hybrid DFT (HSE06) run on CuTe2V (P2_1/m, No. 11), udud magnetic order finished: magnetic moment per atom = 0.0 μB/atom
LDA+U run on B2CoGaO6 (R-3, No. 148), moments aligned ferromagnetically finished: magnetic moment per atom = 0.4 μB/atom
DFT (LDA) run on AgCoCu2 (Pmm2, No. 25) finished: magnetic moment per atom = 0.4 μB/atom
DFT (LDA) run on inverse Heusler CoGeMn2 finished: magnetic moment per atom = 0.7 μB/atom; vs measured: saturation moment per atom 0.7475 μB (polycrystal, 5 K, SQUID)